DFT results

Compound; Symmetry; Case; measured; Method; Remark; Result
double perovskite MoCoBa2O6; -; -; -; GGA-PBEsol; -; total magnetic moment per atom 0.3 μB per atom
AuNaC2N2; R-3; under biaxial strain of -0.5% in the (0001) plane; -; GGA-PBEsol; doubtful; hole conductivity effective mass (directional harmonic mean) 0.307 mₑ
Au3CuSn4; Pmma; -; -; SevenNet-0 (machine-learned potential); without LO-TO splitting; highest Γ-point phonon frequency 148 cm-1
Li2Ga; P63/mmc; -; Li2Ga (Cmcm): volume = 15.83 Å³/atom (diffraction); r²SCAN; -; volume 16 Å³ per atom
Ge3C; Cm; -; -; GFN1-xTB (tight binding); -; "G_VRH 40.31 GPa; VRH Young's modulus 104.4 GPa; Poisson's ratio from the Hill-averaged bulk and shear moduli 0.294; aggregate compressional wave velocity VP 5.139 km s⁻¹; transverse acoustic velocity vT in polycrystalline form 2.774 km s⁻¹; θD from the mean sound velocity 350.3 K"
CoCu2; I4/mmm; -; -; GGA-PBE; -; "near-Fermi-level density of states (DOS, window half-width ≈ 0.2 eV) 0.819 states/eV per atom; Fermi velocity averaged over the Fermi surface 3.549 10⁵ m/s; spin polarisation of the electronic states near the Fermi level -62.15 %; largest atomic spin magnetic moment 1.649 μ_B"
Co2ZnSe4; Fd-3m; -; -; LDA; doubtful: it includes the strain energy of another functional's geometry; E_form -0.4 eV per atom
VGe3; Pm-3n; under uniaxial strain of +0.75% in the [111] direction; -; GGA-PBE; -; total magnetic moment per atom 0.4 μB per atom
chalcopyrite copper gallium disulfide; -; initial space group Cc; density = 4.29 g/cm³ (chalcopyrite), a = 5.36, c = 10.49 Å (chalcopyrite, 298 K); GGA-PBE; -; "density ρ 4.271 g/cm³; mean distance to the closest neighbouring atom 2.316 Å; a-axis lattice constant 5.373 Å; c-axis length 10.63 Å; minimum nearest-neighbour distance for Cu 2.314 Å"
CoNiCu2; Pmm2; -; -; GGA-PBE; -; "a-axis lattice constant 2.515 Å; cell parameter along the b axis 3.553 Å; c-axis length 10.17 Å; density ρ 8.941 g/cm³; mean distance to the closest neighbouring atom 2.484 Å; shortest Cu–X distance (X in the first shell) 2.503 Å"
hexagonal graphite (carbon); -; under biaxial strain of -1% in the (0001) plane; -; GFN1-xTB (tight binding); -; lowest optical-branch frequency at the BZ center (negative for an imaginary mode) 21.14 cm-1
Cs2AuBiBr6; P4/mmm; at 4 GPa; -; GGA-PBEsol; doubtful; near-Fermi-level density of states (DOS, window half-width ≈ 0.2 eV) 0.151 states/eV per atom
tin; P4/nmm; under uniaxial strain of -2% in the [001] direction; unstrained Sn (α): band gap = 0.0 eV (300 K, direct); GGA-PBEsol; -; calculated electronic band gap 0.0 eV
ordered In0.5Ga0.5Sb0.75P0.25; R3m; under biaxial strain of +2% in the (0001) plane; -; PBEsol+D3(BJ); doubtful: it includes the strain energy of another functional's geometry; energy relative to the unstrained structure 27.29 meV atom⁻¹
ordered In0.25Ga0.375Al0.375N; Cm; under uniaxial strain of +1.5% in the [001] direction; -; SevenNet-0 (machine-learned potential); -; "energy relative to the unstrained structure 1.985 meV atom⁻¹; applied uniaxial stress (σ > 0 for tension) 3.463 GPa"
TiNbSr2O6; P4/mmm; P = 2 GPa; -; GGA-PBEsol; -; volume 12 Å³ per atom